Simulation summary

## tetragonal CsNaCd$_2$P$_2$ [P4mm, #99]
hybrid DFT (HSE06) results
V/N: 28.2 Å³/atom

## Li2MgI4 [Cmmm]
DFT (r2SCAN) results
V/N: 30.8 Å³/atom

## tetragonal Ba$_2$NiPtRu$_2$Ge$_4$ [P$\bar{4}$m2, #115], +2.25% biaxial strain in the (001) plane
DFT (PBEsol) results
V/N: 20.5 Å³/atom

## tetragonal Mn$_3$Ag$_2$ [I4/mmm, #139]
DFT (r2SCAN) results
V/N: 16.3 Å³/atom

## C7H5NO5 [P-1], +0.8% biaxial strain in the (100) plane
r2SCAN+D3(BJ) results
V/N: 9.6 Å³/atom
experiment: unstrained C7H5NO5 (P-1): volume = 10.21 Å³/atom (298 K, diffraction)

## cubic Cs$_2$IrF$_6$ [Fm$\bar{3}$m, #225]
DFT (PBEsol) results
V/N: 20.1 Å³/atom
experiment: Cs2IrF6 (P-3m1): volume = 18.78 Å³/atom (296 K, diffraction)

## orthorhombic Ta$_2$Nb$_3$Hg [Cmmm, #65]
hybrid DFT (HSE06) results
V/N: 18.1 Å³/atom

## orthorhombic Cu$_4$Cd$_2$SiGeS$_8$ [Amm2, #38]
DFT (PBEsol) results
V/N: 19.1 Å³/atom

## rhombohedral Hf$_3$Mo$_2$C$_2$N$_3$ [R3m, #160]
DFT (PBEsol) results
V/N: 11.1 Å³/atom

## tetragonal FePt$_5$ [P4/mmm, #123]
EAM (force field) results
V/N: 14.3 Å³/atom

## trigonal Pb$_3$Sn$_3$SSe$_5$ [P3m1, #156]
DFT (r2SCAN) results
V/N: 28.1 Å³/atom

## In2Al2PAs3 [Cmm2], -3% biaxial strain in the (001) plane
hybrid DFT (HSE06) results
V/N: 24.0 Å³/atom

## BaGa2Se4 [Cccm], +0.75% biaxial strain in the (010) plane
DFT (r2SCAN) results
V/N: 29.7 Å³/atom

## fluorite-type PbO$_2$, at 3 GPa
vdW-DF2 results
V/N: 13.9 Å³/atom
experiment: PbO2 (P42/mnm) at ambient pressure: volume = 13.88 Å³/atom (diffraction)

## C5H3I2N [Fmm2]
PET-OMat-S+D3(BJ) (machine-learned potential) results
V/N: 15.7 Å³/atom
experiment: volume = 16.30 Å³/atom (148 K, diffraction)

## cubic Hf$_4$Ir$_3$RhPt$_4$Zn$_4$ [P$\bar{4}$3m, #215]
SCAN+rVV10 results
V/N: 15.3 Å³/atom